With r²SCAN, we obtain for CoPtAl2 [P4/mmm] a density of states within about 0.4 eV of the Fermi level of 0.280 states/eV per atom, a spin polarisation near the Fermi level of 19.67 % and a largest spin moment on one atom of 1.043 μB.
With PBEsol+D3(BJ), we obtain for the NaCl-type BaS (110) surface (6.8 Å thick) a surface energy of 1.02 J/m².
Calculations on CuScAsCl [R3m] with PBE+D3(BJ) yield a formation energy of -0.68 eV per atom.
Calculations on the ferroelectric orthorhombic HfO2 (100) surface (5.3 Å thick) with HSE06@PBE yield a computed smallest direct gap of 5.878 eV. In the lab, bulk HfO2 (phase not stated) shows a smallest direct gap of 5.9 eV.
With PET-MAD-S 1.6 (machine-learned potential), we obtain for MgO [F-43m] a volume of 11.9 Å³ per atom. As measured, MgO (Fm-3m) has a volume of 9.31 Å³/atom (296 K, diffraction).
Calculations on YIn3O6 [Pc] with PBE0 yield a computed band gap of 4.08 eV.
With PBE+D3(BJ), we obtain for a nanosheet of W2MoS3Se3 [Cm] (layer count 1) (remark: doubtful) an ionization energy of 5.29 eV.
Calculations on a neutral N vacancy (site 4 of 4) in GeSi2N4 [Cc] (28-atom cell) with WC yield a computed widest gap near the Fermi level of 1.231 eV and a computed gap between filled and empty levels of 0.169 eV.
With GGA-PBEsol, we obtain for As substituting for Te in a sheet of TiPtSe3Te (1 in 6) a lattice constant a of 3.558 Å, a lattice constant b of 6.049 Å, a height between the outermost atoms of 3.503 Å, a mean distance from the doped site to its 3 nearest neighbours of 2.630 Å and a change in area per atom of -1.226 %.
Calculations on TiSn3O8 [P3m1] with r²SCAN yield a formation energy of -1.83 eV per atom.
Calculations on the Cd(Al) defect in AlAsN2O [Cc] (sublattice concentration 1/6) with GGA-PBEsol yield a substitution energy of 6.06 eV.
Calculations on the K2PtC2 (11-20) surface [P-3m1] (10.2 Å thick) with TPSS yield an electron affinity of 1.44 eV.
Calculations on the K5Cl4Br (11-20) surface [R-3m] (6.8 Å thick) with GGA-PBE yield an ionization energy of 5.46 eV.
Calculations on the (001) surface of CdCl2 [Pnnm] (5.8 Å film) with r²SCAN yield an ionization energy of 7.60 eV.
Calculations on the Pb2SSe (100) surface [P4/nmm] (8.6 Å thick) with GGA-PBEsol yield a surface energy of 0.33 J/m².
With GGA-PBEsol, we obtain for the Pt4Pd (100) surface [C2/m] (12.0 Å thick) a work function of 5.62 eV.
With r2SCAN+rVV10, we obtain for the ε-Ti2N (001) surface [P42/mnm] (7.5 Å thick) (remark: doubtful: it includes the strain energy of another functional's geometry) a surface energy of 3.19 J/m².
Calculations on the wurtzite ZnS (11-20) surface [P63mc] (5.8 Å thick) with HSE06@PBE yield a computed band gap of 3.84 eV. As measured, bulk ZnS (2H, P63mc) has a band gap of 3.91 eV (2 K, gap at Gamma).
Calculations on the v(O) (q = 0) defect (next to 1 Ga and 3 In) in InGaZnO4 [R3m] (28-atom supercell, referenced to the pure elements) with vdW-DF-cx (remark: doubtful: it includes the strain energy of another functional's geometry) yield a formation energy of 4.71 eV.
With rSCAN, we obtain for the Pb(Sb) defect (4-fold site) in LaPd2Sb2 [P4/nmm] (25% Pb doping) a density of states within about 0.4 eV of the Fermi level of 0.429 states/eV per atom.
With PBE+D3, we obtain for the Ge(Al) defect (next to 5 Al and 1 As) in Al6As [R-3m] (8.33% Ge doping) (remark: doubtful: the average over energy may be far from the value at the Fermi level itself, and can even change the other way) a density of states within about 0.4 eV of the Fermi level of 0.252 states/eV per atom.
With SevenNet-0 (machine-learned potential), we obtain for the Co2NiAl (100) surface [I4/mmm] (3.6 Å thick) a surface energy of 2.14 J/m².
With r²SCAN, we obtain for Te substituting for As (site 3 of 4) in Ga5As4Sb [Cm] (1 in 12) (remark: doubtful: it includes the strain energy of another functional's geometry) a substitution energy of 1.10 eV.
Calculations on the NiCu (110) surface [Pm-3m] (8.0 Å thick) with GGA-PBE yield a surface energy of 1.68 J/m².
With GGA-PBE, we obtain for the N(i) (q = 0) defect in Ti [Fm-3m] (27-atom supercell, referenced to the pure elements) a formation energy of -3.83 eV.
With r²SCAN, we obtain for SnC2Si9 [Cm] a volume of 16.8 Å³ per atom.
Calculations on a nanosheet of Zr3Se2S4 with r²SCAN yield an ionization energy of 6.50 eV.
Calculations on Bi2InSbS2Te4 [Pm] with PBE+D3(BJ) yield a volume of 29.4 Å³ per atom.
Calculations on BeTiB [P-6m2] with GGA-PBEsol yield a volume of 9.6 Å³ per atom.
Calculations on NbWS4 [Cm] with PBE+D3(BJ) yield a density of states within about 0.2 eV of the Fermi level of 0.445 states/eV per atom.
With DFT-LDA, we obtain for NbWTi2O8 [Pm] a density of states within about 0.4 eV of the Fermi level of 0.424 states/eV per atom.
With GGA-PBE, we obtain for the Hg2STe (11-20) surface [P3m1] (4.4 Å thick) (remark: doubtful: it includes the strain energy of another functional's geometry) a surface energy of 0.09 J/m².